Simulation summary

[r²SCAN] Sn2Cd2SSe3 (R3m): lowest optical-branch frequency at the BZ center (negative for an imaginary mode) = 35.95 1/cm
[r²SCAN] Ba2Sb2O5 (P21/c): calculated energy gap = 2.15 eV
[r²SCAN] GaInNa2Se4 (I-4): formation enthalpy = -1.01 eV/atom
[GGA-PBEsol] Bi2O2Se (bismuth oxyselenide) (I4/mmm), (100) plane strained biaxially by +3%, remaining dimensions unchanged: E(ε) − E(0) = 18.20 meV atom⁻¹, average in-plane stress (tensile positive) = 4.972 GPa
[GGA-PBEsol] Cd3BeTe4 (Amm2) (remark: without LO-TO splitting): highest phonon wavenumber at q = 0 (without LO–TO splitting) = 405 1/cm
[r²SCAN] Zn5CdTe6 (P3m1) (remark: without LO-TO splitting): highest phonon wavenumber at q = 0 (without LO–TO splitting) = 199 1/cm
[HISS+SOC] Ga3RuCaLi (R3m), (0001)-plane biaxial strain: +0.75%: mean atomic volume = 17.6 Å³/atom
[HSE] ordered MgTe0.25Se0.75 (Pm-3m), (111)-plane biaxial strain: -1%: lowest optical-branch frequency at the BZ center (negative for an imaginary mode) = 57.75 1/cm
[optB88-vdW] ZnHgCd2S4 (Pmm2): me* = 0.08 mₑ
[LDA] Pb3P4 (P-43m): electronic density of states near the Fermi level (within about 0.2 eV) = 0.101 states/eV per atom, modulus of rigidity (Hill average) = 23.76 GPa, Young's modulus (Voigt–Reuss–Hill average) = 58.81 GPa, elastic constant C11 = 60.75 GPa, elastic constant C12 = 25.61 GPa, elastic constant C44 = 29.08 GPa
[GGA-PBEsol] ordered La2Se1.5S1.5 (Pmc21): me* = 0.43 mₑ
[r²SCAN] spinel MgGa2O4 (Fd-3m): maximum zone-centre vibrational frequency of the computational cell = 703.1 1/cm
[r²SCAN] AlCo3Zr2 (R-3m): lowest optical-branch frequency at the BZ center (negative for an imaginary mode) = 83.35 1/cm
[r²SCAN] In3AsS3 (Cm), +3% uniaxial strain along [001]: E(ε) − E(0) = 3.785 meV atom⁻¹, uniaxial stress (+ tensile, − compressive) = 1.447 GPa
[HSE] ordered Hf0.5Ti0.5C (Pmmn), lattice fixed to that of HfZrC2: calculated energy gap = 0.00 eV
[LDA] IrMoTi2 (Fm-3m): mean atomic volume = 14.4 Å³/atom
[r²SCAN] Ca2P (Pnnm): electronic density of states near the Fermi level (within about 0.2 eV) = 0.771 states/eV per atom
[rev-vdW-DF2] CuRu5 (P-6m2): mean atomic volume = 13.4 Å³/atom
[HSE] ZrMoGe2Si2 (C2/m) (remark: doubtful: it includes the strain energy of another functional's geometry): formation enthalpy = -0.30 eV/atom
[GGA-PBEsol] Mg2CuAs2O8 (P-1): calculated energy gap = 0.80 eV
[r2SCAN-L] In2MoSbO8 (Cmmm) (remark: not the ground state): magnetic moment = 0.08 μB per atom
[r²SCAN] GeTeSe (P3m1): mean atomic volume = 24.5 Å³/atom
[SevenNet-0 (machine-learned potential)] TaSi (Pnma) (remark: without LO-TO splitting): highest phonon wavenumber at q = 0 (without LO–TO splitting) = 383 1/cm
[GGA-PBEsol] BaSrZn4 (P6/mmm): electronic density of states near the Fermi level (within about 0.2 eV) = 0.787 states/eV per atom, modulus of rigidity (Hill average) = 9.93 GPa, Young's modulus (Voigt–Reuss–Hill average) = 27.33 GPa, elastic constant C11 = 63.79 GPa, elastic constant C12 = 32.71 GPa, elastic constant C13 = 27.44 GPa
[r2SCAN+D3(BJ)] OsY (P63/mmc): mean atomic volume = 23.2 Å³/atom
[r²SCAN] Mg4SSe2Te (Pmm2): lowest optical-branch frequency at the BZ center (negative for an imaginary mode) = 53.36 1/cm
[HSE] Fe3GaAl2 (P4/mmm) (remark: doubtful: it relaxed to a cell whose proportions differ from the given one's by over 8%): lowest optical-branch frequency at the BZ center (negative for an imaginary mode) = 111.7 1/cm
[r²SCAN] Ba2CaTe3 (P-3m1): hole effective mass mh* harmonically averaged over directions = 0.433 mₑ, modulus of rigidity (Hill average) = 19.62 GPa, Young's modulus (Voigt–Reuss–Hill average) = 49.16 GPa, elastic constant C11 = 56.78 GPa, elastic constant C12 = 18.39 GPa
[SOGGA] C40 vanadium disilicide (P6222): electronic density of states near the Fermi level (within about 0.2 eV) = 0.588 states/eV per atom
[HSE12s] AgEuSF (P4/nmm): lowest optical-branch frequency at the BZ center (negative for an imaginary mode) = 41.12 1/cm
[r2SCAN+D3(BJ)] Sn2TiS3Se3 (P3m1): hole effective mass mh* harmonically averaged over directions = 0.222 mₑ
[HSE] Sr2Sb2O2S3 (C2/m): calculated energy gap = 1.67 eV [lab value: Sr2Sb2O2S3 (P21/c): band gap 2.44 eV (powder, diffuse reflectance)]